DFT results

At the r2SCAN level, the point defect Na(Cd) in monoclinic Cu2CdGeS3Se (#8) (1 in 4) shows a calculated widest gap near the Fermi level of 0.776 eV and a calculated gap between filled and empty levels of 0.000 eV.

According to HSE06, SrAlVO5 (C2/c) has a calculated widest gap near the Fermi level of 3.872 eV and a calculated gap between filled and empty levels of 3.872 eV.

According to LDA, the point defect Si(Ge) (site 1 of 2) in orthorhombic GeS2 (#43) (1 in 12) has a calculated widest gap near the Fermi level of 2.159 eV and a calculated gap between filled and empty levels of 2.159 eV. As measured, undoped GeS2 (amorphous) has an optical gap of 3.2 eV (298 K, approximate).

At the r2SCAN+rVV10 level, trigonal OsCd2C6N6 (#162) shows a calculated widest gap near the Fermi level of 2.971 eV and a calculated gap between filled and empty levels of 2.971 eV.

At the HSE06+D3(BJ) level, Ge substituting for O in AgNCO (P21/m) (1 in 8) shows a calculated widest gap near the Fermi level of 1.132 eV, a calculated gap between filled and empty levels of 1.081 eV and a net spin moment of the cell of 2 μB.

According to vdW-DF-cx, a neutral Al vacancy (site 2 of 2) in GaAl2N3 (P31m) (36-atom cell) has a calculated widest gap near the Fermi level of 2.564 eV and a calculated gap between filled and empty levels of 0.135 eV. Measurements on GaAl2N3 (alloy, P63mc) find a band gap of 4.87 eV (film, optical transmittance and reflectance).

According to LDA+U, the point defect H(F) (site 3 of 3) in alpha-UOF4 (1 in 24) has a calculated widest gap near the Fermi level of 2.112 eV and a calculated gap between filled and empty levels of 2.112 eV.

According to HSE06, Bi substituting for Ga in Ga2Se2Te (I41md) (1 in 16) has a calculated widest gap near the Fermi level of 2.016 eV and a calculated gap between filled and empty levels of 2.016 eV.

According to HSE06, triclinic Ge11Si5 (#1) has a calculated widest gap near the Fermi level of 0.960 eV and a calculated gap between filled and empty levels of 0.960 eV.

According to PBEsol, rhombohedral Sr3ScRhO6 (#167) has a calculated widest gap near the Fermi level of 2.304 eV and a calculated gap between filled and empty levels of 2.304 eV.

At the r2SCAN+D4 level, the neutral point defect Cu(i) in triclinic RaGa2SiSe6 (#1) (30-atom cell) shows a calculated widest gap near the Fermi level of 1.735 eV and a calculated gap between filled and empty levels of 0.000 eV.

According to HSE06, orthorhombic GaAl3P3As (#38) has a calculated widest gap near the Fermi level of 1.956 eV and a calculated gap between filled and empty levels of 1.956 eV.